1. tetragonal YNbO4 [I41/a], (001) surface, 10.9 Å film: DFT-LDA computed band gap 3.8 eV; vs lab value: bulk YNbO4 (monoclinic fergusonite, C2/c): band gap 4.55 eV (powder, UV-vis diffuse reflectance)
2. tetragonal ordered CdSe0.5Te0.5 [No. 115], neutral native Cd interstitial (Cd_i), 32-site supercell, all Δμ = 0 relative to the elemental phases: r2SCAN meta-GGA defect formation energy 2.3 eV
3. Zr4Ta2C5 [C2/m]: MS-B86bl average DOS within approximately ±0.4 eV of the Fermi level 0.283 states/eV per atom
4. trigonal NiPtBi2 [No. 164], (11-20) slab, 10.7-Å-thick slab: optB86b-vdW average DOS within approximately ±0.2 eV of the Fermi level 0.582 states/eV per atom